Calculated properties

NiCuAuSe (space group Immm)
functional: r²SCAN+rVV10
largest local moment: 1.12 Bohr magnetons
net magnetization: 0.00 T
magnitude of the spin polarisation P at the Fermi energy: 0.00 %

CrRuTe3 (space group #31)
functional: r²SCAN+rVV10
atomic volume: 22.9 Å³/atom

Tl6Si2O7 (space group #147)
functional: DD-r²SCANH with spin-orbit coupling
calculated VBM–CBM gap: 2.83 eV

ZnBe(SeO4)2 (space group #81), (001) surface
functional: r2SCAN
γ_surf: 0.68 J m-2

Rb2AgNbS4 (space group #70)
functional: HSEsol
atomic volume: 29.2 Å³/atom
observed: volume 29.60 Å³/atom (diffraction)

La2NiO5 (space group #11)
functional: r²SCAN+U
largest local moment: 1.16 Bohr magnetons
net magnetization: 0.00 T
ferromagnetic stabilization energy relative to the lowest competing magnetic order: -10 meV per magnetic atom

L10 FePd (space group P4/mmm)
functional: r2SCAN
largest local moment: 3.26 Bohr magnetons
net magnetization: 1.49 T
magnitude of the spin polarisation P at the Fermi energy: 59 %
ferromagnetic stabilization energy relative to the lowest competing magnetic order: 88 meV per magnetic atom
observed: ordered moment 3.01 μB (for Fe, extrapolated from room temperature to 0 K, by neutron diffraction); FePd (L1_0, P4/mmm): saturation magnetisation 1.382 T (298 K)

Sc2WC2 (space group C2/c)
functional: r2SCAN
E_f: -0.57 eV per atom

Cu2Co3O5 (space group #12)
functional: r²SCAN+U
calculated min. direct gap: 1.45 eV

Li2Y2Ge2Mo9O24 (space group #156)
functional: r²SCAN+rVV10
remark: the magnetic order is undecided
largest local moment: 0.13 Bohr magnetons
net magnetization: 0.00 T
magnitude of the spin polarisation P at the Fermi energy: 97 %
ferromagnetic stabilization energy relative to the lowest competing magnetic order: 1 meV per magnetic atom

Cu2O(SeO4) (space group #92)
functional: r²SCAN+U+rVV10
E_f: -0.73 eV per atom

Pd5Ag2Si3 (space group #26)
functional: r2SCAN
atomic volume: 14.9 Å³/atom

Cr2TiGeSe6 (space group #43)
functional: r2SCAN
net magnetization: 0.60 μB/atom

BaAgCuGeSe4 (space group #82)
functional: r²SCAN+rVV10
net magnetization: 0.00 μB/atom

Cu3Sn2O5 (space group #1)
functional: r²SCAN+rVV10
atomic volume: 11.5 Å³/atom

C20H2O10N20Se18 (space group P-1)
functional: r²SCAN+D4
ρ: 3.05 g/cm^3
decomposition energy ΔE_d (compound minus competing phases): 479 meV per atom

Bi2Pa2NpHfO12 (space group #6)
functional: HSE06
calculated VBM–CBM gap: 3.29 eV

Ho2CrO2S4 (space group #71)
functional: r²SCAN+rVV10
atomic volume: 19.2 Å³/atom

CoN (space group F-43m), (110) surface
functional: r2SCAN
workfunction: 5.07 eV

Fe2Co2B (space group #59)
functional: r2SCAN
net magnetization: 1.49 μB/atom

Cs45Ti3O28 (space group R3)
functional: r²SCAN+U
ρ: 4.24 g/cm^3
decomposition energy ΔE_d (compound minus competing phases): 94 meV per atom

Co2B2O3Se3 (space group #1)
functional: r²SCAN+rVV10
ρ: 4.73 g/cm^3
decomposition energy ΔE_d (compound minus competing phases): 81 meV per atom
energy of cohesion: 5.31 eV per atom
density of states at the Fermi energy: 0.11 per eV per atom

tetragonal InTe
functional: r²SCAN+rVV10
atomic volume: 32.0 Å³/atom
observed: InTe (Fm-3m): volume 29.22 Å³/atom (diffraction)

PdGa2Te4 (space group #87), no spin
functional: r²SCAN+rVV10
E_f: -0.35 eV per atom